DFT-PBEsol predicts that SnFe2 [Cmmm] has a lattice parameter a of 4.036 angstrom, a b-axis length of 7.114 angstrom, a cell length c of 2.930 angstrom, a mass density of 9.094 g/cm3 and an average nearest-neighbor distance of 2.474 angstrom. PBE+U predicts that In4PdEu [Cmcm] has a net magnetization of 0.0 μ_B/atom. DFT-r2SCAN predicts that GeC [Pm] has a volume per atom of 13 Å^3/atom. MACE-MPA-0 (machine-learned potential) gives SiWO5 [Pm] ((001)-plane biaxial strain: +1%) a strain energy per atom of 0.699 meV atom⁻¹ and a ⟨σ_∥⟩ (tension positive) of 0.773 GPa. vdW-DF-cx gives MgGeO2 [P4mm] a calculated band gap of 1.5 eV. r2SCAN+rVV10 gives Ga2TeSe [P63mc] ((0001)-plane biaxial strain: +3%, cell clamped out of plane) a softest optical mode frequency at q = 0 (negative if unstable) of 15.05 cm⁻¹. PBE+D3(BJ) predicts that MoSSe [P-3m1] ((0001)-plane biaxial strain: -4.5%) has a strain energy per atom of 65.06 meV atom⁻¹ and a ⟨σ_∥⟩ (tension positive) of -13.34 GPa. PW91 gives Ni2Pd2Pt3 [R3m] a density of states within about 0.2 eV of the Fermi energy of 1.662 states/eV per atom, a spin polarization around the Fermi energy of -48.42 % and a maximum spin magnetic moment on a single atom of 0.858 Bohr magnetons. Experimentally, unstrained TiO2 (anatase, I41/amd) has a = 3.78, c = 9.52 Å and a density of 3.893 g/cm³ (298 K, X-ray diffraction). DFT-r2SCAN predicts that anatase TiO2 [I41/amd] (+1.6% biaxial strain in the (100) plane) has a cell length c of 9.743 angstrom, a mass density of 3.786 g/cm3, an average nearest-neighbor distance of 1.938 angstrom, a minimum first-shell coordination distance d_min of O of 1.924 angstrom, a largest O–ligand distance in the first coordination shell of 2.034 angstrom and a strain along the (100) plane normal of -1.283 %. DFT-PBEsol gives Sc3GaN4 [C2/m] a mass density of 5.028 g/cm3, an average nearest-neighbor distance of 2.185 angstrom, a lattice parameter a of 10.29 angstrom, a b-axis length of 3.121 angstrom, a cell length c of 5.427 angstrom and a cell angle beta (conventional cell) of 99.02 °. PBE+U predicts that BiCo7O12 [Im-3] has a heat of formation of -1.3 eV/atom. DFT-PBE predicts that InLiCs2I6 [P4/mmm] (at p = 2 GPa) has a density of states within about 0.2 eV of the Fermi energy of 0.239 states/eV per atom. DFT-PBE predicts that a sheet of TiTe2 has a WF of 4.7 eV. Stillinger-Weber (force field) predicts that ZnCd7S4Te4 [R3m] (+3% uniaxial deformation along [0001]) has a strain energy per atom of 6.019 meV atom⁻¹ and an axial stress under uniaxial loading (tensile positive) of 2.276 GPa. DFT-HSE06 predicts that FeCd2ClBr5 [P3m1] ((0001)-plane biaxial strain: -2.25%) has a calculated band gap of 0.0 eV. DFT (LDA) gives TiMg [R-3m] (fixed MgHf cell) a density of states within about 0.2 eV of the Fermi energy of 0.951 states/eV per atom and a mean Fermi speed of 2.564 10⁵ m/s. Experiment gives WMoSe4 (alloy, P63/mmc) a smallest direct gap of 1.56 eV (optical absorption at room temperature). rev-vdW-DF2 predicts that WMoSe4 [P-6m2] has a calculated lowest direct bandgap of 1.286 eV. LAK predicts that Al3PAsSb [P3m1] has a volume per atom of 25 Å^3/atom. DFT (LDA) predicts that HfZrSnTe6 [P3m1] has a density of states within about 0.2 eV of the Fermi energy of 0.318 states/eV per atom. DFT (LDA) gives MgZnAl4O8 [F-43m] (remark: doubtful) a hole conductivity effective mass (directional harmonic mean) of 1.058 m_0. DFT (LDA) gives a 2D sheet of ZrPI (both in-plane lattice constants changed by +2%) (remark: without LO-TO splitting) a highest-frequency Γ mode without LO–TO splitting of 312 cm⁻¹. DFT-r2SCAN predicts that PtIr [Cmmm] has a heat of formation of 0.2 eV/atom. DFT-PBEsol predicts that a 2D sheet of Sn4S3Se (both in-plane lattice constants changed by +2.25%) (remark: doubtful) has an electron affinity of 3.5 eV. Experimentally, Al3Zr (I4/mmm) at ambient pressure has a volume of 17.34 Å³/atom (diffraction). PET-OMat-S (machine-learned potential) predicts that D023 Al3Zr (at p = 4 GPa) has a volume per atom of 17 Å^3/atom.